Within PBEsol, titanium platinum silicide (TiPt6Si4) [P-6m2, #187] (remark: without LO-TO splitting) is found to have a top optical phonon of 472 cm-1.

Within r2SCAN, magnesium sulfate [I-4, #82] is found to have a volume of 17 Å³/atom. When MgSO4 (Pnma) is measured, the volume is 11.39 Å³/atom (300 K, diffraction).

Within PBEsol, Cu2CdSnS2Te2 [Fmm2] (at 2 GPa) is found to have a volume of 24 Å³/atom.

Mg4Cd2TeSe5 [P1] (+1% uniaxial strain along [001]) was studied in TPSSh, where its computed smallest direct gap equals 2.544 eV.

Cd2O6PY [R-3, #148] was studied in SevenNet-l3i5+D3(BJ) (machine-learned potential) (remark: without LO-TO splitting), where its top optical phonon equals 726 cm-1.

Mg3Cd3Se5Te [P3m1] (-2.4% uniaxial strain along [0001]) was studied in HSE06, where its computed band gap equals 1.5 eV.

Sr2Ta2O7 [Cmcm] (+2.25% shear strain between [100] and [001]) was studied in RS-DDH, where its computed smallest direct gap equals 5.153 eV. In experiments on unstrained Sr2Ta2O7 (Cmcm), the band gap is 4.6 eV.

Within evGW0@r2SCAN, AgZnGaS3 [Cm] is found to have a computed smallest direct gap of 2.185 eV.

vanadium molybdenum oxide (V2MoO8) [Cmm2, #35] (uniaxial [001] strain of +2%, laterally clamped) was studied in HSE06 (remark: doubtful: it relaxed to a cell whose proportions differ from the given one's by over 8%), where its computed band gap equals 2.7 eV.

Within r2SCAN, ordered Mg0.5Cd0.5As2 [P2221, #17] (2/2 superlattice) is found to have a volume of 25 Å³/atom.

NbVW [P-3m1] was studied in HSE06, where its density of states within about 0.4 eV of the Fermi level equals 0.838 states/eV per atom, its highest zone-centre vibration of the computed cell equals 288.3 cm⁻¹ and its energy of mixing from V2W and Nb2W in the P-3m1 structure equals 34.84 meV/atom.

Within AM05, magnesium zinc platinum oxide (MgZnPt2O6) [R3, #146] is found to have a computed band gap of 1.1 eV.

Within AK13, barium magnesium vanadium oxide (Ba2MgV2O8) [R-3m, #166] is found to have a mean electronic relative permittivity of 3.540, a long-wavelength refractive index (mean over directions) of 1.881 and a birefringence (extraordinary less ordinary index) of 0.056.

Within N12, Na2Ag2SeTe [P-6m2] is found to have a volume of 24 Å³/atom.

Within r2SCAN-L, IrPd3Cu4 intermetallic [P4/mmm, #123] (at the lattice parameters of IrPd3Zn4) is found to have a density of states within about 0.2 eV of the Fermi level of 1.238 states/eV per atom.

Ga2In2PSb3 [P3m1, #156] (at the lattice parameters of In2Ga2AsSb3) was studied in PET-MAD-S 1.6 (machine-learned potential) (remark: without LO-TO splitting), where its top optical phonon equals 306 cm-1.

Within AM05, Ni5Ag3 intermetallic [Cmmm, #65] (at the lattice parameters of Pd5Ag3) is found to have a spin polarisation near the Fermi level of -78.26 % and a largest spin moment on one atom of 0.656 μB.

HfSe2Te2Ti [P3m1, #156] was studied in r2SCAN+rVV10, where its lattice constant a equals 3.767 Å, its lattice constant c equals 12.96 Å, its density equals 6.666 g/cm³, its mean distance to the nearest neighbour equals 2.680 Å, its shortest distance from Te to its first shell of neighbours equals 2.807 Å and its longest distance from Te to its first shell of neighbours equals 2.868 Å.

Within PBEsol, strontium zirconium lead oxide (SrZrPb2O7) [C2, #5] is found to have a lowest optical phonon at the zone centre (negative if imaginary) of 61.45 cm⁻¹.

strontium bismuth antimonide (Sr2BiSb2) [Immm, #71] (at the lattice parameters of Ba2BiSb2) was studied in MACE-MPA-0 (machine-learned potential) (remark: without LO-TO splitting), where its top optical phonon equals 101 cm-1.

Within MACE-MPA-0+D3(BJ) (machine-learned potential), orthorhombic antimony triselenide (uniaxial [001] strain of +2%, laterally clamped) is found to have a lowest optical phonon at the zone centre (negative if imaginary) of 17.66 cm⁻¹.

Pb4SSe2Te [R3m, #160] was studied in HSE06, where its computed band gap equals 0.9 eV.

Ca2LaNbO6 [I4/m] was studied in PBEsol (remark: doubtful), where its hole mass (harmonic mean over directions) equals 1.564 m_e.

TlSiS3 [P-31m] (+1% biaxial strain in the (0001) plane) was studied in PET-OMAD-S+D3(BJ) (machine-learned potential), where its energy relative to the unstrained cell equals 1.554 meV/atom and its mean in-plane stress, positive in tension equals 1.203 GPa.

C2N2Ti3V [Cmmm, #65] was studied in AM05, where its density of states within about 0.2 eV of the Fermi level equals 0.441 states/eV per atom.

Within HSE06, tantalum niobium nitride (Ta5NbN6) [Imm2, #44] is found to have a density of states within about 0.4 eV of the Fermi level of 0.085 states/eV per atom.

Within r2SCAN, BaGa2Se6Si [P1, #1] is found to have a mean electronic relative permittivity of 6.055 and a long-wavelength refractive index (mean over directions) of 2.461.

cadmium aluminum telluride (CdAl2Te4) [P-42m, #111] was studied in PET-MAD-S 1.6 (machine-learned potential), where its volume equals 33 Å³/atom.

Within r2SCAN+rVV10, Cu2TeI3Br3 [P1] (remark: doubtful) is found to have a hole mass (harmonic mean over directions) of 0.823 m_e.

Within r2SCAN, ordered PbGe0.5Sn0.5 [Pmm2, #25] is found to have a volume of 35 Å³/atom.

Within HSE06+D3, S3Se5 [P1, #1] (at 4 GPa) is found to have a lattice constant a of 5.132 Å, a lattice constant b of 6.571 Å, a lattice constant c of 6.585 Å, a density of 4.355 g/cm³, a mean distance to the nearest neighbour of 2.154 Å and a shortest distance from S to its first shell of neighbours of 2.119 Å.

Pb2Sn2SeTe3 [R3m] (-0.5% biaxial strain in the (0001) plane) was studied in r2SCAN, where its energy relative to the unstrained cell equals 0.131 meV/atom and its mean in-plane stress, positive in tension equals -0.207 GPa.